According to PBE, tetragonal Hf$_3$O$_8$Sn in P-4m2 (12 GPa) has a lattice constant a of 3.538 Å, a lattice constant c of 10.30 Å, a density of 10.07 g/cm³ and a mean distance to the nearest neighbour of 2.045 Å.
According to PBE, trigonal Mg$_2$STe in P3m1 (+2.4% equibiaxial strain in (11-20)) has a lattice constant a of 4.372 Å, a lattice constant c of 7.187 Å, a density of 2.975 g/cm³, a mean distance to the nearest neighbour of 2.575 Å, a shortest distance from Te to its first shell of neighbours of 2.756 Å and a longest distance from Te to its first shell of neighbours of 2.859 Å.
At the PBE level, hexagonal MgTe$_4$Y$_2$ in P-6m2 shows a lattice constant a of 5.222 Å, a lattice constant c of 12.09 Å, a density of 4.144 g/cm³, a mean distance to the nearest neighbour of 2.883 Å, a shortest distance from Mg to its first shell of neighbours of 2.896 Å and a longest distance from Mg to its first shell of neighbours of 3.015 Å.
At the PBEsol level, InGa3Al2N6 in P3m1 (-1.5% biaxial strain in the (0001) plane) shows a lattice constant a of 3.162 Å, a lattice constant c of 15.86 Å, a density of 5.584 g/cm³, a mean distance to the nearest neighbour of 1.927 Å, a shortest distance from N to its first shell of neighbours of 1.865 Å and a longest distance from N to its first shell of neighbours of 2.164 Å.
According to PBE, Lu4FeIn6Ga6 in Im-3m has a lattice constant a of 8.930 Å.
According to PBEsol, rhombohedral BiFe$_2$LaO$_6$ in R32 (ISPIN = 1) has a lattice constant a of 5.412 Å, a lattice constant c of 12.76 Å, a density of 8.551 g/cm³ and a mean distance to the nearest neighbour of 2.007 Å.
At the PBEsol level, tetragonal Ag$_2$CeSi$_2$ in I4/mmm shows a lattice constant a of 4.174 Å, a lattice constant c of 10.54 Å, a density of 7.450 g/cm³ and a mean distance to the nearest neighbour of 2.579 Å. Experiment gives it a = 4.247, c = 10.64 Å (diffraction).
According to PBEsol, monoclinic AgFeO$_4$Pd$_2$ in C2/m (-3% equibiaxial strain in (001)) has a lattice constant a of 11.63 Å, a lattice constant b of 2.724 Å, a lattice constant c of 6.117 Å, a density of 7.600 g/cm³, a mean distance to the nearest neighbour of 1.919 Å and a shortest distance from Fe to its first shell of neighbours of 1.863 Å.
According to PBE, cubic P$_2$Zn$_3$ in Ia-3 has a lattice constant a of 11.45 Å, a density of 4.564 g/cm³ and a mean distance to the nearest neighbour of 2.382 Å. Experimentally, P2Zn3 (tetragonal, P42/nmc) has a density of 4.55 g/cm³ (286 K).
According to PBE+D3(BJ), rhombohedral SSb$_2$SeTe in R3m has a lattice constant a of 4.054 Å, a lattice constant c of 28.27 Å, a density of 5.970 g/cm³ and a mean distance to the nearest neighbour of 2.820 Å.
At the PBEsol level, TiSiC2 in P3m1 (+1.5% biaxial strain in the (0001) plane) shows a lattice constant a of 3.226 Å, a lattice constant c of 10.47 Å, a density of 3.517 g/cm³, a mean distance to the nearest neighbour of 1.943 Å, a shortest distance from C to its first shell of neighbours of 1.892 Å and a longest distance from C to its first shell of neighbours of 2.071 Å.
At the PBEsol level, rhombohedral BGe$_2$Nb in R3m shows a lattice constant a of 3.192 Å, a lattice constant c of 20.46 Å, a density of 6.871 g/cm³, a mean distance to the nearest neighbour of 2.372 Å, a shortest distance from B to its first shell of neighbours of 2.227 Å and a longest distance from B to its first shell of neighbours of 2.278 Å.
According to PBEsol, tetragonal AlC$_2$ScZn in P-4m2 (6 GPa) has a lattice constant a of 3.599 Å, a lattice constant c of 4.864 Å, a density of 4.253 g/cm³, a mean distance to the nearest neighbour of 2.171 Å, a shortest distance from Zn to its first shell of neighbours of 2.170 Å and a longest distance from Zn to its first shell of neighbours of 2.545 Å.
According to PBE, monoclinic Cl$_8$CsRb in Pc (-1.5% equibiaxial strain in (100)) (remark: doubtful) has a lattice constant a of 9.577 Å, a lattice constant c of 10.18 Å, a longest distance from Cs to its first shell of neighbours of 4.334 Å and a strain normal to the (100) plane of 2.277 %.
According to PBEsol, rhombohedral Hg$_4$Se$_5$Zn in R3m (-0.5% equibiaxial strain in (0001)) has a lattice constant a of 4.248 Å, a lattice constant c of 52.77 Å, a density of 7.627 g/cm³, a mean distance to the nearest neighbour of 2.588 Å, a shortest distance from Zn to its first shell of neighbours of 2.440 Å and a longest distance from Zn to its first shell of neighbours of 2.540 Å.
At the LDA level, Cs2FeGaS4 in C2 (+1.5% biaxial strain in the (001) plane) shows a lattice constant a of 7.293 Å, a lattice constant b of 11.92 Å, a lattice constant c of 5.590 Å, a density of 3.850 g/cm³, a mean distance to the nearest neighbour of 2.558 Å and a shortest distance from S to its first shell of neighbours of 2.232 Å.
At the PBE+D3(BJ) level, AlB7N8 in Imm2 (at 4 GPa) shows a lattice constant a of 2.567 Å, a lattice constant b of 23.90 Å, a lattice constant c of 4.517 Å, a density of 2.573 g/cm³, a mean distance to the nearest neighbour of 1.472 Å and a shortest distance from Al to its first shell of neighbours of 1.610 Å.
At the PBEsol level, rhombohedral Na$_2$O$_6$TiW in R3 (6 GPa) shows a lattice constant a of 5.149 Å, a lattice constant c of 14.99 Å, a density of 5.407 g/cm³, a mean distance to the nearest neighbour of 1.925 Å and a mean distance from the Na site to its 6 nearest neighbours of 2.308 Å.
According to PBEsol, trigonal Ge$_7$Pb in P3m1 has a lattice constant a of 4.098 Å, a lattice constant c of 13.65 Å, a density of 5.982 g/cm³, a mean distance to the nearest neighbour of 2.495 Å, a shortest distance from Pb to its first shell of neighbours of 2.643 Å and a longest distance from Pb to its first shell of neighbours of 2.714 Å.
According to PBE+U, monoclinic Cs$_3$LaO$_8$V$_2$ in P2$_1$/m has a lattice constant a of 8.405 Å, a lattice constant b of 6.289 Å, a lattice constant c of 10.46 Å and a β of the conventional cell of 90.90 °.
According to PBEsol, hexagonal HfN in P6$_3$/mmc (P = 5 GPa, initial space group P63/mmc) has a lattice constant a of 3.102 Å, a lattice constant c of 5.349 Å, a density of 14.34 g/cm³, a mean distance to the nearest neighbour of 2.235 Å and a shortest distance from Hf to another atom of 2.235 Å. When HfN (cubic, Fm-3m) at ambient pressure is measured, the density is 13.9 g/cm³.
According to PBEsol, tetragonal FeMnNi$_6$ in P4/mmm has a lattice constant a of 3.496 Å, a lattice constant c of 14.03 Å, a density of 8.965 g/cm³, a mean distance to the nearest neighbour of 2.461 Å, a shortest distance from Mn to its first shell of neighbours of 2.472 Å and a longest distance from Mn to its first shell of neighbours of 2.503 Å.
At the PBE level, orthorhombic Cd$_4$Dy$_5$Ni$_2$ in Pbam shows a lattice constant a of 7.882 Å, a lattice constant b of 18.05 Å and a lattice constant c of 3.581 Å.
At the PBE level, tetragonal AsBiO$_6$Sr$_2$ in I4/m shows a lattice constant a of 5.793 Å, a lattice constant c of 8.396 Å, a density of 6.543 g/cm³, a mean distance to the nearest neighbour of 2.075 Å, a shortest distance from O to its first shell of neighbours of 1.884 Å and a longest distance from O to its first shell of neighbours of 1.896 Å.